Calculated properties

## Sc3 Si1 Te2 (space group P$\bar{3}$m1)
r2SCAN results
volume: 24.0 Å3/atom

## Ca2 H6 Ru1 (space group Fm$\bar{3}$m)
HSE06 results
calculated energy gap: 3.91 eV

## Bi1 Ca1 Rh1 (space group Pnma)
Eliashberg theory (on r²SCAN's linear response, with PBEsol's spin-orbit correction) results
r2SCAN electronic specific heat coefficient γ, including any spin-orbit correction: 5.40 mJ/(mol K²)
anisotropic Eliashberg T$_{c}$ (r2SCAN, with any spin-orbit correction): 0.3 K
λ$_{e}$-ph: 0.43
isotropic Eliashberg T$_{c}$ (r2SCAN, SOC-corrected where applicable): 0.3 K
clean-limit London penetration depth (r2SCAN, with any spin-orbit correction): 73 nm
coherence length ξ of the defect-free superconductor from r2SCAN, with any correction for spin-orbit interaction: 1504 nm

## Be1 Ge2 N4 Zn1 (space group I$\bar{4}$)
HSE06 results
volume: 10.2 Å3/atom

## Bi2 O10 Se3 (space group C2/c)
r²SCANh results
net spin moment: 0.00 Bohr magnetons per atom

## Al4 Co5 Fe1 (space group R$\bar{3}$m), double counting: fixed, bands: r2scan, kelvin: 600
r²SCAN+DMFT at 600 K with a fixed double counting results
relative change in resistivity for a tenfold reduction in the assumed scattering rate: 26 %
DMFT-calculated S²/ρ in the PM phase at 600 K: 3.6 μW/(cm K²)
κ$_{e}$(600 K) from paramagnetic DMFT: 7.7 W/(m·K)

## Ag2 Cd1 Se1 Sn1 Te3 (space group Cm)
r²SCAN+rVV10 results
volume: 31.8 Å3/atom

## 1T-ZrTe$_{2}$
optB86b-vdW results
formation energy per atom: -0.90 eV/atom
observed: formation enthalpy = -294.1 kJ/mol (powder, 298.15 K, fluorine combustion calorimetry)

## Ag2 P1 Se4 (space group I$\bar{4}$2m)
r²SCAN, from the Fermi surface results
⟨ω$_{p}$⟩: 2.14 eV

## Al2 Cu3 Sc1(10$\bar{1}$3) (space group P6$_{3}$/mmc)
r2SCAN results
work function Φ: 4.05 eV

## Ca3Ga2Si2 (space group Immm)
G0W0@HSE06 with spin-orbit coupling results
signed inversion gap at the G0W0 level (negative when bands are inverted): -0.84 eV
energy margin of the topological classification (G0W0): 0.30 eV

## SrBiO3 (space group P21/c)
strained cells' levels (r²SCAN, without spin-orbit coupling) results
electron deformation potential: 3.9 eV

## B4 Ta3 W1 (space group Amm2)
Eliashberg theory (on r²SCAN's linear response, with PBEsol's spin-orbit correction) results
twice the first moment of the Eliashberg function α²F(ω): 643 meV²
logarithmic average phonon frequency ω$_{log}$ in r2SCAN, including any spin-orbit correction: 27.3 meV

## Be5 Se2 Te3 (space group I$\bar{4}$m2)
HSE06 results
calculated minimum vertical gap between the valence and conduction bands: 2.71 eV

## LiSiB (space group P63mc)
TASK results
calculated energy gap: 1.09 eV

## C6 Hf5 Ti1 (space group C2/m)
r2SCAN results
electrical resistivity due to phonon scattering at 300 K in the direction of highest conductivity, calculated with r²SCAN: 14.81 μΩ-cm